Computed values

| compound | space group | system | functional | atomic volume [Å^3/atom] | expt. |
|---|---|---|---|---|---|
| orthorhombic CdMgSSe | Pmm2, no. 25 | +1.6% biaxial strain parallel to (010) | DFT (r2SCAN) | 26.1 | - |
| orthorhombic CoPt₂ | Immm, no. 71 | - | MACE-MPA-0 (machine-learned potential) | 14.3 | - |
| tetragonal AuY₄Zn | P4/mmm, no. 123 | - | SCAN+rVV10 | 26.4 | - |
| tetragonal AuLaO | P4/nmm, no. 129 | - | DFT (LDA) | 19.3 | - |
| trigonal As₂GdLi₃ | P3̄m1, no. 164 | - | PBE0 | 17.6 | - |
| AgInGa4Te2S2Se4 | P2 | - | SevenNet-0 (machine-learned potential) | 27.1 | - |
| Mg2ZnTe3 | P-3m1 | - | DFT (r2SCAN) | 25.4 | - |
| B2 RuAl | Pm-3m | - | r2SCAN-L | 13.4 | volume = 13.39 Å³/atom (diffraction) |
| pyrite-type GeN2 | Pa-3 | at 10 GPa | SevenNet-l3i5 (machine-learned potential) | 8.6 | - |
| orthorhombic Bi₂CsF₇ | Cmmm, no. 65 | at p = 5 GPa | DFT (LDA) | 17.5 | - |
| monoclinic Hf₂O₇Sc₂ | C2/m, no. 12 | - | hybrid DFT (HSE06) | 14.5 | - |
| monoclinic Au₂Cs₃P₂Rb | Pm, no. 6 | +1.5% biaxial strain parallel to (001) | r2SCAN-L | 34.5 | - |
| Au3VTe4 | P-43m | - | DFT-PBEsol | 29.7 | - |
| trigonal Al₆N₅P | P31m, no. 157 | -1.2% biaxial strain parallel to (0001) | LAK | 11.6 | - |
| monoclinic MoN₂WZr | Cc, no. 9 | - | SG4 | 12.0 | - |
| tetragonal MoSbZn | I4mm, no. 107 | - | DFT-PBEsol | 16.7 | - |
| monoclinic As₃Ga₃In₃PSb₂ | Cm, no. 8 | - | DFT (r2SCAN) | 27.0 | - |
| RbAgC2 | P4/mmm | - | MACE-MPA-0 (machine-learned potential) | 27.1 | - |
| rhombohedral Al₄As₂InP₃ | R3m, no. 160 | at p = 3 GPa | GFN1-xTB (tight binding) | 21.6 | - |
| tetragonal Al₂Ga₂In₃Sb₇ | I4̄m2, no. 119 | - | hybrid DFT (HSE06) | 31.6 | - |
| ε1-Cu3Ge | Pmmn | -1.5% biaxial strain in the (001) plane | hybrid DFT (HSE06) | 12.6 | - |
| hexagonal Cu₃Ge₂SiY₃ | P6̄2m, no. 189 | - | DFT-PBEsol | 17.8 | - |
| tetragonal CoSi₃Ta₈ | P422, no. 89 | - | SevenNet-l3i5 (machine-learned potential) | 16.2 | - |
| monoclinic As₄Ge₂MgZn | Pc, no. 7 | - | hybrid DFT (HSE06) | 23.8 | - |